Computed values

compound	symmetry	functional	result	observed
iridarsenite (IrAs2)	P21/c	r²SCAN+D3	formation energy -0.6 eV/atom	-
monoclinic hafnium dioxide	P2_1/c, monoclinic	revTPSS	volume per atom 12 A^3/atom	volume = 11.53 Å³/atom (diffraction)
zinc-blende GaP	F-43m	optB88-vdW	long-wavelength transverse optical (TO) phonon frequency 345 1/cm	zone-centre TO phonon = 11 THz, or 367 cm⁻¹ (given as lowest phonon mode)
zinc-blende beryllium selenide	-	revTPSS	cell parameter a 5.167 Å	a = 5.11 Å (zincblende)
chalcopyrite copper gallium selenide	-	r²SCAN0	formation energy -0.7 eV/atom	formation enthalpy = -316.6 kJ/mol
K3Nb2AsSe11	Cc	HSE06	cell parameter a 15.123 Å; b lattice parameter 13.390 Å; cell length c 10.074 Å; unit cell parameter beta 99.36 degrees	-
filled skutterudite CeFe4P12	-	OFR2	μ_spin(Ce) 0.00 μB	-
sillenite Bi12TiO20	-	revPBE	bulk modulus 39 GPa	-
A15 Ti3Ir	Pm-3n, cubic	LAK	magnetic moment per atom 0.1 μB/atom	-
alpha-PdSn2	-	r²SCAN0	volume per atom 21 A^3/atom	volume = 21.37 Å³/atom (diffraction)
SrCu2O2	I4_1/amd, tetragonal	r²SCAN0	formation energy -1.6 eV/atom	-
rock-salt europium(II) telluride	Fm-3m, cubic	RPBE	cell parameter a 6.658 Å	a = 6.598 Å (298.15 K)